First-principles data

In experiments on CoSc2 (I4/mcm), a = 6.374, c = 5.616 Å (CuAl2 type). With GGA-PBE, we obtain for CoSc₂ in I4/mcm, #140 a lattice parameter a of 6.299 Å and a c of 5.636 Å. Measurements on SbSeI (Pnma) find a = 8.708, b = 4.131, c = 10.422 Å (on the paper's own axes). Calculations on SbSeI in Pnma, #62 with GGA-PBEsol yield a lattice parameter a of 8.600 Å, a lattice parameter b of 4.096 Å and a c of 10.515 Å. Measurements on VKO3 (Pbcm) find a = 5.176, b = 10.794, c = 5.68 Å (diffraction, on the paper's own axes). With HSE06+D3, we obtain for VKO₃ in Pbcm, #57 a lattice parameter a of 5.129 Å, a lattice parameter b of 10.538 Å and a c of 5.607 Å. In the lab, SnHf2C (P63/mmc) shows a = 3.32, c = 14.388 Å. With revPBE+D3, we obtain for SnHf₂C MAX phase a lattice parameter a of 3.291 Å and a c of 14.420 Å.